Computed values

TiMo3C4 [P3m1] by PET-OMat-S (machine-learned potential) -> bulk modulus 197 GPa
Cd2AsCl [P3m1] by PBE -> bulk modulus 23 GPa
YSc2InN4 [R3m] by PET-MAD-S 1.6 (machine-learned potential) -> bulk modulus 176 GPa
CuGaS2 [Amm2] by SevenNet-0+D3(BJ) (machine-learned potential) -> bulk modulus 67 GPa [experiment: CuGaS2 (gallite, I-42d): bulk modulus = 96 GPa (isothermal, static compression)]
wurtzite CdS [P63mc] by PBEsol -> bulk modulus 61 GPa [experiment: bulk modulus = 62 GPa]
HfNb3N4 [Pm-3m] by PBEsol -> bulk modulus 324 GPa
TiNbN2 [Fd-3m] by MACE-MPA-0 (machine-learned potential) -> bulk modulus 288 GPa
Mg2ZrTiO6 [P4/mmm] by PBE -> bulk modulus 167 GPa
Nb3Co2Ni2Si5 [Pmm2] by MACE-MPA-0 (machine-learned potential) -> bulk modulus 164 GPa
InGaAlN3 [P3m1] by PET-OMAD-S+D3(BJ) (machine-learned potential) -> bulk modulus 170 GPa
Heusler Ni2FeSi by PBE -> bulk modulus 190 GPa
Cd4HgTe5 [I-4] by PBEsol -> bulk modulus 42 GPa
Mn2ZrTiO6 [R3] by SevenNet-0 (machine-learned potential) (remark: not the ground state) -> bulk modulus 133 GPa
ScN [P63mc], using the InN cell parameters by PBEsol -> bulk modulus 100 GPa [experiment: ScN (Fm-3m): bulk modulus = 221 GPa (powder, synchrotron XRD in a diamond anvil cell to 53.9 GPa)]
CsCl-type CsBr [Pm-3m] by PBEsol -> bulk modulus 16 GPa [experiment: bulk modulus = 15.9 GPa (CsCl structure, 298 K, adiabatic)]
ordered Cd0.5Hg0.5Se [Pmn21] by PBE -> bulk modulus 44 GPa
Cu by PBE -> bulk modulus 141 GPa [experiment: bulk modulus = 135.3 GPa (single crystal, from literature single-crystal elastic constants)]
SnZnPF [P4/mmm] by PBEsol -> bulk modulus 70 GPa
β-tin Ge [I41/amd] by PBEsol -> bulk modulus 79 GPa [experiment: Ge (diamond cubic, Fd-3m): bulk modulus = 77 GPa]
CuAlTi2O6 [R3] by MACE-MPA-0+D3(BJ) (machine-learned potential) -> bulk modulus 201 GPa
CuSnO2 [P4mm] by LDA -> bulk modulus 47 GPa
Co3Pt2Pd [P4/mmm] by EAM (force field) -> bulk modulus 218 GPa
Pb2ZrSnO6 [Cm] by PBE -> bulk modulus 116 GPa
Si by PBEsol -> bulk modulus 92 GPa [experiment: bulk modulus = 99 GPa (diamond)]
CoCuPt [P63/mmc] by MACE-MPA-0 (machine-learned potential) -> bulk modulus 178 GPa
B4N3P [P-6m2] by PBE+D3(BJ) -> bulk modulus 106 GPa
ordered Sn0.5Ge0.5C7 [Amm2] by GFN1-xTB (tight binding) -> bulk modulus 374 GPa
Ge3C [P-4m2] by PET-OMAD-S (machine-learned potential) -> bulk modulus 103 GPa
hcp Pb by PBEsol -> bulk modulus 47 GPa [experiment: bulk modulus = 46.63 GPa (hcp, high-pressure phase, extrapolated to zero pressure, diamond anvil XRD)]
Be2Zn3S4Se [R3m] by PBEsol -> bulk modulus 80 GPa
chalcopyrite MgSiP2 by PBEsol -> bulk modulus 75 GPa
GeSnO3 [Pm-3m] by PET-OMAD-S (machine-learned potential) -> bulk modulus 168 GPa